Calculations on HT-clinoenstatite magnesium metasilicate with DFT-PBEsol yield a volume of 11 A^3/atom. Measurements on MgSiO3 (Pbca) find a volume of 10.43 Å³/atom (diffraction).
With MACE-MPA-0 (machine-learned potential), we obtain for Ge4VW (space group No. 22) a volume of 15 A^3/atom.
Calculations on CdHgSe2 (space group No. 156) with PET-OMAD-S (machine-learned potential) yield a volume of 28 A^3/atom.
With MACE-MPA-0 (machine-learned potential), we obtain for LaLuO3 (space group Pnma) a volume of 15 A^3/atom.
With DFT-PBEsol, we obtain for Ge4TeSe3 (space group R3m) a volume of 24 A^3/atom.
With DFT-PBEsol, we obtain for PdAuSn8 (space group C222) a volume of 24 A^3/atom.
With DFT-PBE, we obtain for rhombohedral K2O3Sn2 a volume of 22 A^3/atom. Experiment gives it a volume of 21.28 Å³/atom (diffraction).
Calculations on L12 Au3Cu with PET-MAD-S 1.6 (machine-learned potential) yield a volume of 16 A^3/atom. Experimentally, it has a volume of 15.76 Å³/atom (diffraction).
Calculations on CsRbRe2N4F4 (space group C2) with PET-MAD-S 1.6 (machine-learned potential) yield a volume of 18 A^3/atom.
With DFT (LDA), we obtain for C (space group R-3m) a volume of 9 A^3/atom. When C (Fd-3m) is measured, the volume is 5.67 Å³/atom (diffraction).
Calculations on S3Se (space group No. 36) with PBE+D3(BJ) yield a volume of 21 A^3/atom.
With PET-OMat-S (machine-learned potential), we obtain for CrN3Sr3 (space group No. 176) a volume of 20 A^3/atom.
With DFT-PBEsol, we obtain for CoFeTi2 (space group No. 225) a volume of 13 A^3/atom.
Calculations on CN3Zr4 (space group No. 221) with PW91 yield a volume of 12 A^3/atom.
With DFT-PBE, we obtain for Sr2Pb2As3Cl3 (space group Cm) a volume of 29 A^3/atom.
With DFT-r2SCAN, we obtain for Cd2SiO4 (space group Pbam) a volume of 11 A^3/atom.